Q: What does RPBE give for AlGa₅P₆ [Pm] ((001) in-plane biaxial strain of +3%)?
A: The hole effective mass (harmonic mean over directions) is 0.245 m0.

Q: What does HSE06 hybrid DFT give for ordered Hf₀.₅Ti₀.₅O₂ [P4/nbm]?
A: The calculated E_g (direct) is 4.671 eV.

Q: What does GW (G0W0@PBE) give for zinc-blende Si₀.₅Sn₀.₅?
A: The calculated E_g (direct) is 1.255 eV.

Q: What does PBE+U give for VMn₂RbO₇ [P2/c]?
A: The formation energy from the elements is -1.82 eV/atom.

Task: estimate the DFT-LDA result for rutile-type CoF₂ ((001) in-plane biaxial strain of +1.6%).
Answer: largest single-site spin moment (m_max) 2.648 μB
In the lab, unstrained CoF2 (P42/mnm) shows an ordered moment of 2.57 μB (for Co, at a low temperature).

Q: What does r2SCAN meta-GGA give for Hf₂CaPbO₆ [I4̄2m]?
A: The volume is 13.3 A^3/atom.

Task: estimate the DFT (PBEsol) result for VTi₂TaSi₄ [Pmmm].
Answer: electronic density of states near the Fermi level (within about 0.2 eV) 0.549 states/eV per atom

Q: What does SevenNet-0 (machine-learned potential) give for an atomically thin sheet of GeSb₂SeTe₃ (uniaxial Δa/a_0 = +2% at fixed transverse dimensions, with a the shortest lattice vector)?
A: The strain energy per atom is 1.557 meV/atom and the in-plane uniaxial stress (+ tensile, − compressive) is 1.113 N/m.

Task: estimate the MACE-MPA-0 (machine-learned potential) result for Hg₂Na₂CTe [P6̄m2] (remark: without LO-TO splitting).
Answer: highest phonon wavenumber at q = 0 (without LO–TO splitting) 166 1/cm

Q: What does SevenNet-0 (machine-learned potential) give for rock-salt InN [Fm-3m] (+1.5% biaxial strain in the (001) plane)?
A: The volume is 13.3 A^3/atom.
In the lab, unstrained InN (P63mc) shows a volume of 15.39 Å³/atom (diffraction).

Task: estimate the PET-MAD-S 1.6+D3(BJ) (machine-learned potential) result for an atomically thin sheet of ordered W₀.₅Mo₀.₅SSe (uniaxial Δa/a_0 = +3.2% at fixed transverse dimensions, with a the shortest lattice vector).
Answer: frequency of the lowest Γ-point optical mode (negative values denote imaginary frequencies) 115.8 1/cm

Task: estimate the PET-OMAD-S (machine-learned potential) result for CdGa2SnSb4 [Cm].
Answer: frequency of the lowest Γ-point optical mode (negative values denote imaginary frequencies) 30.59 1/cm